Relaxed structures from a DFT study of interstitial H in CeO2 (Fm-3m)

They can include metastable forms and reference structures, such as a clean host or a free molecule. Learned potentials proposed many of the starting structures, and made any amorphous part.

A periodic cell (Ce20HO40, charge +1), relaxed in r2SCAN with forces of up to 0.26 eV/Å left:
61
Lattice="-2.7188 5.4377 8.1565 8.1565 5.4377 2.7188 -8.1565 5.4377 -2.7188" pbc="T T T"
O -4.067 4.049 -1.325
O -6.867 6.776 -1.34
O -4.158 6.773 -1.341
Ce -2.687 2.689 0.016
Ce -5.433 5.388 0.039
Ce -0.002 5.412 0.028
Ce -2.755 8.106 0.018
O -1.378 9.474 1.331
O 1.357 9.488 1.348
H 0.256 1.332 1.372
O -4.077 4.05 1.368
O -1.367 4.07 1.414
O 1.363 4.065 1.408
O 4.073 4.059 1.363
O -6.804 6.827 1.384
O -4.085 6.764 1.377
O -1.364 6.774 1.374
O 1.36 6.775 1.377
O 4.08 6.777 1.375
O -4.086 9.488 1.374
Ce -2.731 5.433 2.734
Ce 2.742 5.435 2.73
Ce 0.003 8.135 2.723
Ce -2.699 10.845 2.725
Ce -5.432 8.143 2.75
Ce -0.023 2.864 2.887
O -1.372 4.113 4.13
O 1.358 4.118 4.139
O -4.078 6.777 4.087
O -1.344 6.811 4.097
O 1.396 6.808 4.094
O 4.16 6.77 4.089
O 6.952 6.769 4.09
O -9.527 9.449 4.068
O -6.801 9.512 4.119
O -4.071 9.487 4.101
O -1.355 9.524 4.074
O 1.363 9.523 4.08
O -4.082 12.192 4.084
O -1.372 12.255 4.096
Ce 2.735 8.142 5.446
Ce -0.002 10.87 5.449
Ce -2.746 13.521 5.432
Ce 0.015 5.47 5.479
Ce -2.716 8.13 5.451
Ce -5.451 10.84 5.46
O -4.084 6.717 6.79
O -1.358 6.747 6.817
O 1.361 6.804 6.819
O -4.069 9.457 6.829
O -1.353 9.477 6.817
O 1.355 9.512 6.797
O 4.072 9.484 6.792
O -4.118 12.173 6.813
O -1.38 12.185 6.815
O 1.352 12.223 6.815
Ce -2.755 16.128 8.018
Ce 2.702 10.853 8.148
Ce 0.006 8.171 8.151
Ce 0.005 13.562 8.181
O 4.053 9.428 9.484

A periodic cell (Ce20HO40, charge +1), relaxed in r2SCAN with forces of up to 0.51 eV/Å left:
61
Lattice="-2.7188 5.4377 8.1565 8.1565 5.4377 2.7188 -8.1565 5.4377 -2.7188" pbc="T T T"
O -4.106 4.102 -1.33
O -6.846 6.683 -1.322
O -4.077 6.825 -1.315
Ce -2.745 2.745 0.008
Ce -0.008 5.449 0.011
Ce -2.708 8.196 0.009
Ce -5.298 5.504 0.12
O -1.371 9.541 1.343
O 1.351 4.046 1.364
O -4.06 4.11 1.392
O -1.356 4.087 1.375
O 4.052 4.091 1.36
O -6.761 6.812 1.385
O -4.04 6.831 1.396
O -1.356 6.807 1.391
O 1.351 6.826 1.368
O -4.088 9.539 1.36
O 1.303 9.528 1.429
H 1.023 10.408 1.731
Ce -0.003 2.708 2.721
Ce 2.705 5.445 2.724
Ce -5.442 8.187 2.738
Ce -2.736 10.889 2.702
Ce -2.7 5.434 2.762
Ce -0.049 8.103 2.777
O 6.761 6.818 4.032
O -1.363 4.064 4.102
O 1.349 4.084 4.091
O -4.095 6.809 4.078
O -1.376 6.785 4.111
O 1.328 6.793 4.104
O 4.048 6.823 4.076
O -9.544 9.526 4.104
O -6.813 9.51 4.104
O -4.091 9.539 4.089
O -1.373 9.504 4.073
O 1.368 9.527 4.097
O -4.091 12.242 4.087
O -1.354 12.222 4.056
Ce -2.745 8.191 5.431
Ce -0.005 10.868 5.436
Ce -2.726 13.585 5.435
Ce -0.008 5.423 5.461
Ce 2.699 8.157 5.455
Ce -5.447 10.895 5.455
O -4.131 6.833 6.761
O -1.411 6.815 6.804
O 1.331 6.793 6.83
O -4.098 9.544 6.807
O -1.378 9.525 6.801
O 1.332 9.507 6.806
O 4.065 9.517 6.798
O -1.355 12.244 6.794
O 1.34 12.24 6.802
O -4.077 12.259 6.814
Ce -2.849 5.497 8.001
Ce 2.675 10.878 8.127
Ce 0.009 13.579 8.137
Ce -0.025 8.149 8.173
O 4.043 9.545 9.48
O 1.331 12.251 9.504
